DFT results

## FeNi (P4/mmm), on the lattice of FePt
r2SCAN-L results
net magnetic moment: 1.78 μB/atom
lab value: unstrained Fe0.5Ni0.5 (alloy, Fm-3m): saturation moment per atom 1.65 μB (magnetisation)

## LiLuH4 (I41/a, #88)
DFT (r2SCAN) results
density: 5.124 g/cm³
mean distance to the nearest neighbour: 1.885 Å
lattice constant a: 4.884 Å
lattice constant c: 10.11 Å
mean distance from the H site to its first shell of neighbours: 1.840 Å

## VTiMoS6 (P3m1, #156)
r2SCAN+rVV10 results
net magnetic moment: 0.11 μB/atom

## B19 TiPt (Pmma, #51), +1.5% uniaxial strain along [010]
DFT (r2SCAN) results
volume: 15.6 Å³/atom
lab value: unstrained TiPt (Pm-3m): volume 16.26 Å³/atom (diffraction)

## AsOF (P21/c)
rev-vdW-DF2 results
bulk modulus: 16 GPa

## BaSr2SnO (P4/mmm)
MACE-MPA-0+D3(BJ) (machine-learned potential) results
bulk modulus: 47 GPa

## Ga4Al4TeSe7 (P3m1)
PET-MAD-S 1.6+D3(BJ) (machine-learned potential) results
shear modulus (Hill average): 18.08 GPa
Young's modulus (Hill average): 45.18 GPa
elastic constant C11: 95.86 GPa
elastic constant C12: 26.08 GPa
elastic constant C13: 9.85 GPa
elastic constant C33: 31.72 GPa

## ordered Ge0.5Sn0.5S0.5Te0.5 (R3m, #160)
hybrid DFT (HSE06) results
lattice constant a: 4.128 Å
lattice constant c: 42.94 Å
density: 5.519 g/cm³
mean distance to the nearest neighbour: 2.768 Å
shortest distance from S to its first shell of neighbours: 2.724 Å
longest distance from S to its first shell of neighbours: 3.229 Å

## ordered Pb2CdO2Br0.5Cl1.5 (P1, #1), +1.5% biaxial strain in the (010) plane, other dimensions held
rVV10 results
hole mass (harmonic mean over directions): 1.427 m_e
energy relative to the unstrained cell: 3.267 meV/atom
mean in-plane stress, positive in tension: 1.491 GPa

## BeCuGaSe3 (Cc, #9)
TM results
remark: doubtful: it includes the strain energy of another functional's geometry
formation energy: -0.50 eV/atom

## LiYI4 (P2/m)
MN12-SX results
calculated band gap: 3.12 eV

## ScZr4TiPb4 (P4/m)
vdW-DF3-opt2 results
formation energy: -0.17 eV/atom

## Sc4PtAu2Ga (R-3m, #166)
vdW-DF-cx results
density of states within about 0.2 eV of the Fermi level: 0.692 states/eV per atom

## C22H12Te4 (P-1)
r2SCAN+D3(BJ) results
shear modulus (Hill average): 4.29 GPa
Young's modulus (Hill average): 11.40 GPa
Poisson's ratio (Hill average): 0.327

## zirconium germanate (ZrGeO4) (P21/c, #14)
DFT (r2SCAN) results
mean distance from the Zr site to its 6 nearest neighbours: 2.095 Å

## β-krypton difluoride
rev-vdW-DF2 results
volume: 20.0 Å³/atom

## Ba3SrRh2O9 (P-3m1, #164)
TASK results
net magnetic moment: 0.27 μB/atom

## rock-salt yttrium monoselenide, at 3 GPa
DFT (r2SCAN) results
volume: 23.1 Å³/atom
lab value: YSe (Fm-3m) at ambient pressure: volume 23.76 Å³/atom (diffraction)

## CeSF (P63/mmc)
DFT (r2SCAN) results
net magnetic moment: 0.33 μB/atom

## Li2SiTeO6 (R3, #146)
hybrid DFT (HSE06) results
bulk modulus: 94 GPa

## Ir3InB (R-3m, #166)
DFT (r2SCAN) results
lattice constant a: 5.625 Å
lattice constant c: 15.90 Å
density: 16.06 g/cm³
mean distance to the nearest neighbour: 2.277 Å

## ordered In0.5Al0.5P (P-4m2, #115), +3% uniaxial strain along [001], other dimensions held
HSE06@PBE results
calculated smallest direct gap: 2.279 eV
lab value: In0.5Al0.5P (zincblende random alloy, F-43m): smallest direct gap 2.6 eV (film, low-temperature optical absorption)

## BaAgPO4 (I-4, #82)
DFT (PBEsol) results
mean electron effective mass: 0.56 m_e

## InSiO3 (P-31m, #162), -3% uniaxial strain along [1-100]
DFT (LDA) results
calculated smallest direct gap: 2.048 eV

## BeMg3S2Se2 (R3m, #160), -0.75% biaxial strain in the (10-10) plane
DFT (PBEsol) results
mean electron effective mass: 0.24 m_e

## VB3 (R-3m, #166)
hybrid DFT (HSE06) results
density of states within about 0.2 eV of the Fermi level: 0.083 states/eV per atom

## Hf5Cd4Al (P4/mmm, #123), +1.5% biaxial strain in the (001) plane, other dimensions held
DFT (r2SCAN) results
density of states within about 0.2 eV of the Fermi level: 0.856 states/eV per atom
energy relative to the unstrained cell: 6.182 meV/atom
mean in-plane stress, positive in tension: 3.080 GPa

## ordered Ba0.5Sr0.5InP (P-3m1, #164), on the lattice of BaSrAg2P2
DFT (LDA) results
density of states within about 0.2 eV of the Fermi level: 0.307 states/eV per atom

## CBrN (P4/nmm, #129), at 1.5 GPa
HSE06+D3 results
calculated smallest direct gap: 6.821 eV

## ordered In0.5Ga0.5F3 (R-3, #148)
r2SCAN+D3(BJ) results
remark: doubtful
hole mass (harmonic mean over directions): 3.097 m_e

## Pd5PbGe (P4/mmm, #123)
DFT (LDA) results
volume: 15.8 Å³/atom

## lead metastannate (PbSnO3) (I4/mcm, #140), -1.5% biaxial strain in the (001) plane
DFT (PBEsol) results
volume: 13.3 Å³/atom
lab value: unstrained PbSnO3 (Fd-3m): volume 15.39 Å³/atom (diffraction)